Q: What does PET-OMat-S (machine-learned potential) give for Mo3Mn3IrAu (space group Pm)?
A: The B0 is 243 GPa.

Task: estimate the HSE result for a 2D form of HfZrSnS6 (+2.4% biaxial strain in its plane).
Answer: theoretical band gap 1.58 eV

Q: What does r²SCAN give for barium titanate (space group I4/m) (+2% biaxial strain in the (001) plane)?
A: The volume is 15.7 Å^3/atom.
As measured, unstrained BaTiO3 (R3m) has a volume of 12.84 Å³/atom (diffraction).

Task: estimate the r²SCAN result for MnSnAs2O8 (space group C2/c).
Answer: maximum local spin moment 2.870 μB

Task: estimate the MACE-MPA-0 (machine-learned potential) result for Mn2ReCSn (space group P4/mmm).
Answer: B0 133 GPa

Q: What does GGA-PBE give for ZnCuSi (space group P-62m)?
A: The volume is 14.6 Å^3/atom.

Task: estimate the GGA-PBE result for ordered Sc0.25In0.25Ga0.25Al0.25N (space group P1) (P1 order with 56% unlike pairs).
Answer: theoretical band gap 1.79 eV

Task: estimate the GGA-PBE result for TaIr2NiSi4 (space group Pm).
Answer: volumetric mass density 10.71 g/cc, nearest-neighbor distance averaged over all atoms 2.365 angstrom, lattice constant a 4.781 angstrom, unit-cell parameter b 3.762 angstrom, lattice parameter c 6.419 angstrom and lattice parameter β (conventional cell) 98.71 degrees

Q: What does GGA-PBE give for SrCaFeBiO6 (space group F-43m) (on the lattice of BaCaFeBiO6)?
A: The maximum local spin moment is 2.487 μB.

Q: What does GGA-PBEsol give for ordered Ge0.25Si0.75 (space group Pm) (remark: without LO-TO splitting)?
A: The highest phonon wavenumber at q = 0 (without LO–TO splitting) is 494 cm-1.
Experiment gives Ge0.25Si0.75 (diamond-type random alloy, Fd-3m) a highest zone-centre phonon of 502 cm⁻¹ (film, 300 K, Raman scattering).

Task: estimate the PBE+U result for Sr11Eu3Sn3P12 (space group R3).
Answer: E_form -0.98 eV/atom

Q: What does r²SCAN+D3(BJ) give for BiGaSb2Te6 (space group R3m) (on the lattice of BiInSb2Te6)?
A: The nearest-neighbor distance averaged over all atoms is 2.999 angstrom and the mean Ga-site bond distance (CN = 6) is 2.945 angstrom.